Calculated properties

PBEsol run on LaNiRuIn2 (space group No. 129) finished: atomic volume = 21 Å³/atom
r2SCAN run on Nb2Ir5Al (space group No. 47) finished: atomic volume = 15 Å³/atom
PBEsol run on Li6Ba4TaNbN8 (space group No. 5) finished: atomic volume = 15 Å³/atom
EAM (force field) run on Pt5Ag (space group No. 123) finished: atomic volume = 15 Å³/atom
r2SCAN run on Y4Zn3In (space group No. 166), +2% isotropic strain within the (11-20) plane finished: atomic volume = 24 Å³/atom
HSE06 run on Sn2Ge3SSe4 (space group No. 160), -1.2% isotropic strain within the (10-10) plane finished: atomic volume = 24 Å³/atom
r2SCAN run on PbCd2Te3 (space group No. 156) finished: atomic volume = 39 Å³/atom
PET-OMat-S (machine-learned potential) run on Sc6RuSe2 (space group P-62m), at 3 GPa finished: atomic volume = 20 Å³/atom
rVV10 run on Bi2Te3-type indium sesquitelluride finished: atomic volume = 32 Å³/atom [measured: In2Te3 (F-43m): volume = 35.18 Å³/atom (diffraction)]
rVV10 run on SiTe (space group Cm) finished: atomic volume = 31 Å³/atom
Stillinger-Weber (force field) run on Zn4SeTe2S (space group No. 8), ε_[001] = +0.8%, uniaxial finished: atomic volume = 25 Å³/atom
CHGNet 0.3.0 (machine-learned potential) run on D019 Fe3Ga, ε_[0001] = +2%, uniaxial finished: atomic volume = 12 Å³/atom [measured: unstrained Fe3Ga (Pm-3m): volume = 12.67 Å³/atom (diffraction)]